Calculated properties

At the SCAN level, cubic HfAuCuZn (#216) shows a volume per atom of 15.5 Å^3/atom.
At the DFT-PBEsol level, trigonal CaMoAsO6 (#149) (remark: doubtful) shows a volume per atom of 12.3 Å^3/atom.
According to hybrid DFT (HSE06), rhombohedral BaSnS3 (#167) has a volume per atom of 25.1 Å^3/atom.
At the DFT (r2SCAN) level, Ta3Nb4 (I4/mmm) shows a volume per atom of 18.0 Å^3/atom.
According to DFT-PBEsol, rhombohedral rhenium diboride (#166) (+0.8% biaxial strain in the (10-10) plane) has a volume per atom of 8.9 Å^3/atom. When unstrained ReB2 (P63/mmc) is measured, the volume is 9.08 Å³/atom (diffraction).
At the SevenNet-0 (machine-learned potential) level, tetragonal Pb4CdS3Se2 (#107) shows a volume per atom of 27.3 Å^3/atom.
At the hybrid DFT (HSE06) level, tetragonal V2Cr3 (#139) (+1% biaxial strain in the (110) plane) shows a volume per atom of 11.8 Å^3/atom.
At the DFT-PBEsol level, monoclinic Rb2NaRhI4Br2 (#12) shows a volume per atom of 37.2 Å^3/atom.
According to optB88-vdW, trigonal Ga2AlP2As (#164) has a volume per atom of 18.2 Å^3/atom.
According to MACE-MPA-0+D3(BJ) (machine-learned potential), trigonal Sr2CdI6 (#162) (at 4.5 GPa) has a volume per atom of 34.8 Å^3/atom.
At the r2SCAN+D3(BJ) level, PdPt (C2/m) shows a volume per atom of 14.8 Å^3/atom.
According to mBEEF, SrMgZnGa2 (I-4m2) (+1.5% biaxial strain in the (110) plane) has a volume per atom of 22.5 Å^3/atom.
According to rev-vdW-DF2, monoclinic In2CuAg (#6) has a volume per atom of 20.1 Å^3/atom.
According to DFT (LDA), trigonal TaMoInC (#164) has a volume per atom of 14.6 Å^3/atom.
According to hybrid DFT (HSE06), cubic boron phosphide (#225) has a volume per atom of 9.9 Å^3/atom. In the lab, BP (F-43m) shows a volume of 11.68 Å³/atom (diffraction).
At the OFR2 level, orthorhombic KAgSe (#63) shows a volume per atom of 28.2 Å^3/atom. In experiments on KAgSe (P4/nmm), the volume is 25.84 Å³/atom (diffraction).
At the DFT-PBEsol level, vacancy-ordered double perovskite cesium hexachlorostannate shows a volume per atom of 30.8 Å^3/atom. In experiments on Cs2SnCl6 (Fm-3m), the volume is 30.78 Å³/atom (diffraction).
At the DFT (r2SCAN) level, tetragonal Ba2SrRuO6 (#87) (remark: not the ground state) shows a volume per atom of 15.5 Å^3/atom.
At the PET-OMat-S (machine-learned potential) level, orthorhombic calcium peroxide (#33) shows a volume per atom of 12.9 Å^3/atom.
According to DFT (LDA), tetragonal BaAl2Te4 (#125) has a volume per atom of 32.8 Å^3/atom. When BaAl2Te4 (P4/nbm) is measured, the volume is 34.77 Å³/atom (diffraction).
According to DFT (r2SCAN), monoclinic Sn3SiGe4 (#6) has a volume per atom of 26.8 Å^3/atom.
According to DFT-PBEsol, MoRu2 (P-6m2) has a volume per atom of 14.0 Å^3/atom.
According to hybrid DFT (HSE06), blue gold (AuIn2) (+1.6% uniaxial strain along [111]) has a volume per atom of 23.9 Å^3/atom. Experiment gives unstrained AuIn2 (Fm-3m) a volume of 22.91 Å³/atom (diffraction).
According to PBEsol+SOC, β-germanium telluride has a volume per atom of 25.9 Å^3/atom. Experiment gives it a volume of 26.81 Å³/atom (diffraction).